Calculated properties

Within DFT-HSE06, tetragonal AuRh2Zr [P4/mmm, no. 123] (at the lattice parameters of ZrRh2Cu) is found to have a calculated band gap of 0.00 eV.

Within optB86b-vdW, hexagonal ordered Sn0.5Ge0.5 [P-6m2, no. 187] is found to have a calculated band gap of 0.00 eV.

tetragonal Nb3Ta2Ti [P4/mmm, no. 123] (ε_[110] = -1.5%, uniaxial) was studied in DFT-PBEsol, where its calculated band gap equals 0.00 eV.

NiAl2 [Cmcm] was studied in DFT-HSE06, where its calculated band gap equals 0.00 eV.

orthorhombic CuYZn [Cmcm, no. 63] was studied in WC, where its calculated band gap equals 0.00 eV.

Within DFT-HSE06, Ca6SnO8 [Fm-3m] (at 3 GPa) is found to have a calculated band gap of 5.02 eV.

Within DFT-r2SCAN, tetragonal Al2AuZr [P4/mmm, no. 123] (at the lattice parameters of ZrAuGa2) is found to have a calculated band gap of 0.00 eV.

Within TASK, monoclinic ordered Sr0.5Ca0.5N2 [C2, no. 5] (+2% strain along the [010] axis, no transverse cell relaxation) is found to have a calculated band gap of 0.00 eV.

monoclinic ordered In0.25Al0.75Sb [Cm, no. 8] was studied in DFT-HSE06, where its calculated band gap equals 1.55 eV.

orthorhombic AlBa2InO5 [Fmm2, no. 42] was studied in r2SCAN+D3(BJ), where its calculated band gap equals 2.19 eV.

Within DFT-PBEsol, tetragonal Co2CuW [I4/mmm, no. 139] (at the lattice parameters of WRh2Cu) is found to have a calculated band gap of 0.00 eV.

tetragonal AsIn [P4/nmm, no. 129] was studied in DFT-HSE06, where its calculated band gap equals 0.00 eV. In experiments on AsIn (zinc blende, F-43m), the band gap is 0.36 eV.

rhombohedral KN3 [R-3m, no. 166] ([1-100]–[11-20] shear strain: +4.5%) was studied in DD-RSH-CAM, where its calculated band gap equals 8.02 eV.

Within DFT-HSE06, tetragonal CaHfN2 [I-42d, no. 122] is found to have a calculated band gap of 3.54 eV.

monoclinic Al2As3GaInP [Pm, no. 6] was studied in DFT-HSE06, where its calculated band gap equals 1.79 eV.

trigonal Cl6CsMoNa [P312, no. 149] (biaxially strained by +2.4% in the (0001) plane, cell otherwise fixed) was studied in DFT-HSE06, where its calculated band gap equals 1.55 eV.

Within rSCAN, L12 GeNi3 ((111) biaxial strain, ε = -1.5%) is found to have a calculated band gap of 0.00 eV.

Within DFT-PBEsol, LaSc3S4 [Pm-3m] (+0.75% biaxial strain in the (001) plane) is found to have a calculated band gap of 0.00 eV.

Within DFT-r2SCAN, trigonal CuSScSe [P3m1, no. 156] is found to have a calculated band gap of 0.96 eV.

ZrTa2Rh9 [P-3m1] (+2% uniaxial strain along [11-20], other dimensions held) was studied in HSE03, where its calculated band gap equals 0.00 eV.

VCuZn6 [P4/mmm] was studied in r2SCAN+rVV10, where its calculated band gap equals 0.00 eV.

rhombohedral AlPSi [R3m, no. 160] ((11-20) biaxial strain, ε = +2.25%) was studied in LAK, where its calculated band gap equals 1.55 eV.

Within DFT-PBEsol, CaPtNiGa2 [I-4m2] is found to have a calculated band gap of 0.00 eV.

monoclinic ScSrTe4Y [P2/m, no. 10] ((001) biaxial strain, ε = +1.6%) was studied in DFT-HSE06, where its calculated band gap equals 1.38 eV.

Within DFT-HSE06, monoclinic ordered Mg0.5Zn0.5O [C2/c, no. 15] is found to have a calculated band gap of 4.03 eV. Measurements on Mg0.5Zn0.5O (alloy, P63mc) find a band gap of 4.5 eV (film).

Within r2SCAN+rVV10+SOC, Cu2CdPbS2Se2 [C2] is found to have a calculated band gap of 0.00 eV.

Within AM05, Nb2S5 [Fdd2] is found to have a calculated band gap of 0.84 eV.

Within DFT-r2SCAN, monoclinic ordered Ge0.25Si0.75O2 [C2/m, no. 12] is found to have a calculated band gap of 4.90 eV.

vacancy-ordered double perovskite Cs2HfI6 was studied in HISS, where its calculated band gap equals 3.52 eV.

MgIn2SnAs4 [I-42m] (at 1 GPa) was studied in PBE0+SOC, where its calculated band gap equals 1.44 eV.

Within DFT-PBEsol, trigonal AgF6KSn [P312, no. 149] is found to have a calculated band gap of 2.29 eV.

Within DFT-HSE06, cubic AlMnRh2 [Fm-3m, no. 225] is found to have a calculated band gap of 0.00 eV.